DFT (r2SCAN) gives Hf3Ti2SnB8 in P-6m2 a phonon-limited resistivity at 300 K along the best direction of 8.34 μΩ cm, a ratio of the highest to the lowest resistivity by direction of 2.15, a phonon-limited resistivity at 77 K by Ziman's formula in r2SCAN of 1.05 μΩ cm, a rise of the phonon-limited resistivity with temperature at 300 K in r2SCAN of 0.448 % per K, a Drude lifetime of the electrons at 300 K in r2SCAN of 33.8 fs and a plasma energy in r2SCAN of 3.78 eV. DFT (r2SCAN) predicts that Ca2Lu3Zn2N5 in I4/mmm has a formation energy of -1.31 eV/atom. DFT (r2SCAN) predicts that In2GaSiS3 in P-3m1, #164 has a theoretical Kane energy of the transition across the least direct gap of 1.51 eV. hybrid DFT (HSE06) gives Zn4H2SCl4 in I41/amd, #141 a lattice thermal conductivity along a at 300 K by the Boltzmann equation in HSE06 of 1.38 W/(m K), a lattice thermal conductivity along b at 300 K by the Boltzmann equation in HSE06 of 1.38 W/(m K), a lattice thermal conductivity along c at 300 K by the Boltzmann equation in HSE06 of 1.33 W/(m K), a free path beyond which half of the heat is carried at 300 K by the Boltzmann equation in HSE06 of 14.2 nm, a mean lattice thermal conductivity with one isotope of each element at 300 K by the Boltzmann equation in HSE06 of 1.37 W/(m K) and a share of the heat-carrying phonons' scattering that is by four-phonon collisions at 300 K by the Boltzmann equation in HSE06 of 32.8 %. DFT (r2SCAN) gives Be5Si2N6 in C2/c, #15 a shear modulus of 179 GPa and a Young's modulus of 424 GPa. DFT (r2SCAN) gives Zn16Zr15TiN32 in P3m1, #156 a largest coupling of a longitudinal thickness vibration of 5.1 %, a largest longitudinal piezoelectric strain coefficient of 15.3 pC/N, a largest longitudinal piezoelectric stress coefficient of 2.85 C/m², a largest transverse coefficient e31,f of a clamped film of 3.49 C/m², a largest longitudinal piezoelectric voltage coefficient of 33.1 mV m/N and a largest harvesting figure e31,f²/ε of 25.4 GPa. Meep, on r2SCAN with the gap of HSE06 predicts that LaGaN2 in I-42d, #122 has a wire grid's extinction ratio at 193 nm of 29.1 dB and a wire grid's transmittance at 193 nm of 27 %. When Sr5Al2Sb6 (Pnma) is measured, the thermal conductivity is 0.882 W/(m K) (polycrystal, 317 K, less the electrons' part). r2SCAN+rVV10 gives Sr5Al2Sb6 in Pbam, #55 (temperature: 300) a lattice thermal conductivity in its best direction at 300 K by the Boltzmann equation in r2SCAN of 2.54 W/(m K), a mean lattice thermal conductivity with one isotope of each element at 300 K by the Boltzmann equation in r2SCAN of 1.91 W/(m K), a share of the heat-carrying phonons' scattering that is by four-phonon collisions at 300 K by the Boltzmann equation in r2SCAN of 6.8 %, a free path beyond which half of the heat is carried at 300 K by the Boltzmann equation in r2SCAN of 20.6 nm, a lattice thermal conductivity along a at 300 K by the Boltzmann equation in r2SCAN of 1.71 W/(m K) and a lattice thermal conductivity along b at 300 K by the Boltzmann equation in r2SCAN of 1.44 W/(m K). DFT (r2SCAN) predicts that a (112) slab of Cd3Sb2O8 in I41/a, #88 has a surface energy of 1.08 J/m2. DFT (r2SCAN) predicts that a (010) slab of Rb6Cr7Te10 in Amm2, #38 has a surface energy of 0.11 J/m2. AMSET without the carriers' screening of phonons (r2SCAN's bands fitted to HSE06's, with spin-orbit coupling) predicts that Ga4SnSb2Se in I-42m has a rate at which polar phonons scatter electrons in the pure crystal at 600 K of 13.2 per ps. phonons alone in r2SCAN, at 300 K gives BaNbO3 in P63/mmc a mean free path of electrons at 300 K in r2SCAN, with any correction for spin-orbit coupling of 7.2 nm and a phonon-limited resistivity at 300 K in r2SCAN, with any correction for spin-orbit coupling of 52.47 μΩ cm.